Simulation summary

When PdSe (B34, P42/m) is measured, the band gap is 0.2 eV (polycrystal, thermal gap, n-type). According to B3LYP, PdSe (#135) has a calculated band gap of 1.20 eV.
Measurements on YN (Fm-3m) find a formation enthalpy of -71.5 kcal/mol (fcc, 298 K). At the RPBE level, rock-salt YN (Fm-3m) shows a formation energy of -1.53 eV/atom.
Experiment gives TlSbS2 (P-1) an electronic permittivity of 10.732 (300 K, refractive index dispersion). According to PBEsol, weissbergite (TlSbS2) (P-1) has an electronic permittivity of 12.2.
At the LDA level, CaV₂O₆ (#12) shows a volume of 13.1 Å³/atom.
Experimentally, NaSc(SeO3)2 (Pnma) has a volume of 14.24 Å³/atom (298 K, diffraction). At the PBEsol level, NaSc(SeO₃)₂ (#62) shows a volume of 14.3 Å³/atom.
According to PBE+D3, Ba₂GdInTe₅ (#36) (remark: in its own antiferromagnetic order) has a magnetic moment of 0.00 μB/atom.
Experiment gives Y3Ga5O12 (Ia-3d) a bulk modulus of 175 GPa (garnet, single crystal, from measured elastic constants, Brillouin scattering). According to MS2, Y₃Ga₅O₁₂ garnet has a bulk modulus of 171 GPa.
In experiments on ZrCoSb (F-43m), a = 6.074 Å (300 K, powder XRD). At the revPBE+D3 level, half-Heusler ZrCoSb shows a lattice constant a of 5.999 Å.
According to HSE06, scheelite-type KIO₄ has a calculated band gap of 4.59 eV.
In the lab, KAl3(SO4)2(OH)6 (R-3m) shows a volume of 9.32 Å³/atom (diffraction). According to HSEsol, alunite (KAl₃(SO₄)₂(OH)₆) has a volume of 9.2 Å³/atom.
As measured, CrSi (P213) has a formation enthalpy of -15 kcal/mol (298 K). According to r2SCAN+D3, B20 CrSi has a formation energy of -0.22 eV/atom.
In the lab, Sc3In (P63/mmc) shows a volume of 23.13 Å³/atom (diffraction). According to MS2, hexagonal Sc3In (P63/mmc) has a volume of 23.0 Å³/atom.
At the PET-MAD (a learned potential that was trained on r2SCAN), at its own relaxed structure and not DFT's level, MnP-type PdGe (Pnma) shows a formation energy of -0.41 eV/atom.
Experimentally, Ba3Er2P4S16 (Pbcn) has a volume of 24.56 Å³/atom (293 K, diffraction). At the revPBE+D3 level, Ba₃Er₂P₄S₁₆ (#60) shows a volume of 23.7 Å³/atom.
According to optB88-vdW, haydeeite (Cu₃Mg(OH)₆Cl₂) has a magnetic moment of 0.17 μB/atom.
In experiments on MnGa4 (Im-3m), the ordered moment is 0.8 μB (cubic PtHg4 type, for Mn, 1.5 K, neutron powder diffraction). At the HSE06 level, MnGa₄ (#229) shows a spin moment of Mn of 2.90 μB.